Simulation summary

FeCoB2 [P2_1/m]; SevenNet-l3i5 (machine-learned potential); bulk modulus B0: 259 GPa
LiLu4ScS8 [F-43m], cell parameters taken from LiLu4AlS8; optB88-vdW; calculated band gap Eg: 1.9 eV
GeSiC2 [P3m1], +1% (0001) biaxial strain; HSE; calculated band gap Eg: 2.7 eV
InB7N8 [Amm2], under 4 GPa pressure; rev-vdW-DF2; longest N–neighbour distance in the first coordination sphere: 1.565 Å; (V − V0)/V0: -8.149 %
BaLaFe2O6 [Fm-3m], [111] axis strained uniaxially by -3%; WC; calculated band gap Eg: 0.0 eV
thortveitite-type YPS, +0.8% (100) biaxial strain; GGA-PBE; unit cell dimension a: 6.879 Å; lattice parameter b: 9.136 Å; lattice parameter c: 4.820 Å; density: 3.884 g/cm³; average nearest-neighbour interatomic distance: 1.760 Å; smallest first-neighbour distance of yttrium: 2.262 Å [experiment: Y2Si2O7 (C2/m): a = 6.9, b = 8.98, c = 4.72 Å (on the paper's own axes); unstrained Y2Si2O7 (keiviite, monoclinic, thortveitite group, C2/m): density = 4.05 g/cm³]
HfTiN2 [P4/mmm]; GGA-PBEsol; C13: 110.7 GPa; C33: 655.8 GPa; C44: 143.6 GPa; Hill-averaged Poisson ratio: 0.238; polycrystalline P-wave velocity: 7.283 km/s; vt (polycrystal): 4.268 km/s
zinc-blende gallium mononitride; GW (G₀W₀@LDA); calculated minimum direct energy gap: 2.747 eV [experiment: band gap = 3.24 eV (zincblende, 300 K, direct)]
LuCuPF [R3m]; PET-MAD-S 1.6 (machine-learned potential); Voigt–Reuss–Hill shear modulus: 54.31 GPa; Young's modulus E in the Hill approximation: 139.2 GPa; C11: 216.1 GPa; C12: 90.96 GPa; C13: 52.33 GPa; C33: 156.3 GPa
Ta3Nb4N7 [I4/mmm], -1% biaxial strain in the (001) plane; optB88-vdW; calculated band gap Eg: 0.0 eV
zinc monoxide [P4_2/mmc]; DFT-LDA; lowest optical phonon frequency at Γ (imaginary shown as negative): 113.2 cm-1
Pb2TiTaO6 [P4/mmm]; GGA-PBEsol; density of states within about 0.2 eV of the Fermi energy: 0.292 states/eV per atom
TaVS2 [R-3m]; GGA-PBE; density of states within about 0.2 eV of the Fermi energy: 1.024 states/eV per atom; mean Fermi velocity ⟨vF⟩: 3.299 10⁵ m/s; spin polarization near EF: 1.58 %; highest spin magnetic moment among all atomic sites: 0.445 Bohr magnetons
VPbS2 [P63/mmc]; PET-MAD-S 1.6 (machine-learned potential); cell volume per atom: 20 A^3/atom
titanium monoaluminide [Cmmm]; rev-vdW-DF2; cell volume per atom: 16 A^3/atom
lutetium orthoaluminate [C2/m]; HSE06@PBE; calculated minimum direct energy gap: 6.045 eV